TaWMo2 (Fm-3m) / PET-MAD-S 1.6 (machine-learned potential) / formation energy from the elements: -0.1 eV atom⁻¹
AuGaO2 (R-3m) / LDA (remark: doubtful: it includes the strain energy of another functional's geometry) / formation energy from the elements: -1.4 eV atom⁻¹
RuVN2 (P-6m2) / MACE-MPA-0 (machine-learned potential) / formation energy from the elements: -0.2 eV atom⁻¹
epsilon-hafnium dihydride (I4/mmm) / r2SCAN / formation energy from the elements: -0.5 eV atom⁻¹ [expt.: formation enthalpy = -142 kJ/mol (H2 reaction calorimetry at 334 K)]